Computed values

the calcium copper fluoride Ca2CuF8 in C2/m (+1% (010) biaxial strain) was studied in AM05, where its largest spin moment on one atom equals 0.000 μB.
Cr2OSBr2 in Pmmn (at a pressure of 1 GPa) was studied in vdW-DF-cx, where its largest spin moment on one atom equals 3.084 μB.
In the lab, LaFeO3 (Pnma) shows an ordered moment of 4.6 μB (for Fe). Within PBEsol+U, LaFeO3 in R-3c (spins parallel) is found to have a largest spin moment on one atom of 3.939 μB.
Within WC, FeVSb2O8F2 in P-1 is found to have a largest spin moment on one atom of 2.749 μB.
MgCr5O8 in F-43m was studied in HSEsol, where its largest spin moment on one atom equals 3.587 μB.
the calcium ruthenium gold oxide Ca2RuAuO6 in R3 was studied in DFT-HSE06, where its largest spin moment on one atom equals 1.426 μB.
CsRb2IrO4 in I-4m2 was studied in PBEsol+SOC, where its largest spin moment on one atom equals 0.793 μB and its largest orbital moment on one atom, in size equals 0.016 μB.
Within DFT (LDA), the magnesium manganese chloride Mg2MnCl6 in C2/m (ferromagnetic (001) planes stacked antiferromagnetically) is found to have a largest spin moment on one atom of 4.575 μB.
Within mTASK, C14H20MnN2O10 in P-1 is found to have a largest spin moment on one atom of 4.725 μB.
As measured, LiCrO2 (R-3m) has an ordered moment of 2.68 μB (for Cr, neutron diffraction). lithium chromium oxide in C2/m was studied in SCAN, where its largest spin moment on one atom equals 2.752 μB.
Within DFT-PBE, the lutetium nickel phosphide LuNiP2 in Cmmm is found to have a largest spin moment on one atom of 0.000 μB.
vanadium monoselenide in Cmcm (+1.5% uniaxial strain parallel to [010]) was studied in LDA+U, where its largest spin moment on one atom equals 2.560 μB.
Within DFT-r2SCAN, the magnesium manganese nitride Mg2MnN3 in P-1 (-1% uniaxial strain parallel to [001]) is found to have a largest spin moment on one atom of 1.396 μB.
Ti3Au2In in P4/mmm was studied in DFT-PBEsol (remark: doubtful), where its largest spin moment on one atom equals 0.298 μB.
Within DFT-r2SCAN, the zirconium vanadium telluride ZrV2Te4 in Cm is found to have a largest spin moment on one atom of 2.455 μB.
La2CrAlO6 in P4/mmm was studied in HISS (remark: not the ground state), where its largest spin moment on one atom equals 2.523 μB.
As measured, unstrained Gd2Sn2O7 (pyrochlore, Fd-3m) has an ordered moment of 6 μB (for Gd, 0.1 K, powder neutron diffraction). pyrochlore gadolinium stannate (strained +5.4% in shear between [110] and [001]) was studied in N12, where its largest spin moment on one atom equals 6.743 μB.
CsInVCl6 in P312 (spins up-up-down-down) was studied in DFT (LDA), where its largest spin moment on one atom equals 2.564 μB and its energy relative to the parallel start equals 0.004 meV per V atom.
Within TM, Ga2CrTeO8 in Cmmm (+2.4% (001) biaxial strain) (remark: doubtful: the cell isn't fully relaxed) is found to have a largest spin moment on one atom of 1.980 μB, an energy relative to the unstrained cell of 12.41 meV/atom and a mean in-plane stress, positive in tension of 7.847 GPa.
Within mBEEF, BaMn2NP in Cmcm (at a pressure of 5 GPa) (remark: not the ground state; doubtful: the result may owe much to the strain of another method's geometry) is found to have a largest spin moment on one atom of 2.296 μB.
barium vanadium sulfide in Pm-3m was studied in DFT-PBEsol (remark: doubtful), where its largest spin moment on one atom equals 0.298 μB.
Within DFT-r2SCAN, Ag2MnSeO6 in R3 (↑↑↓) is found to have a largest spin moment on one atom of 2.756 μB and an energy relative to the parallel start of 0.662 meV per Mn atom.
Within DFT-HSE06, FeAg3F7 in Cmmm (+5.4% shear strain between [100] and [001]) is found to have a largest spin moment on one atom of 4.353 μB.
In experiments on unstrained Sr2MnWO6 (P21/c), the ordered moment is 4.54 μB (for Mn, 2.4 K, neutron powder diffraction). the strontium manganese tungsten oxide Sr2MnWO6 in P21/c (+2.4% biaxial strain in (100), no Poisson relaxation) was studied in DFT-r2SCAN (remark: not the ground state), where its largest spin moment on one atom equals 4.380 μB, its energy relative to the unstrained cell equals 13.96 meV/atom and its mean in-plane stress, positive in tension equals 6.858 GPa.
CrPSiO in Pmc21 (spins up-down-up-down) was studied in DFT-HSE06, where its largest spin moment on one atom equals 3.938 μB.
TiOF in P41212 was studied in DFT-HSE06, where its largest spin moment on one atom equals 0.749 μB.
Within DFT-PBEsol, KErO2 in R-3m (remark: doubtful: the cells may be in different spin or electronic states, so their differences needn't come from the stated change) is found to have a largest spin moment on one atom of 2.808 μB.
the cesium potassium titanium fluoride Cs2KTiF6 in Fm-3m was studied in optB86b-vdW+SOC, where its largest spin moment on one atom equals 0.909 μB and its largest orbital moment on one atom, in size equals 0.095 μB.
Within TASK, the lithium lutetium ruthenium oxide LiLu2RuO6 in C2/m is found to have a largest spin moment on one atom of 2.137 μB.
C10H14FeN4O12 in P-1 was studied in DFT (LDA), where its largest spin moment on one atom equals 3.578 μB.
C10H2CuF12O4 in P-1 (at 4 GPa) was studied in optB86b-vdW, where its largest spin moment on one atom equals 0.564 μB.
the thallium chromium fluoride Tl2CrF6 in P-3m1 was studied in DFT-HSE06, where its largest spin moment on one atom equals 2.018 μB.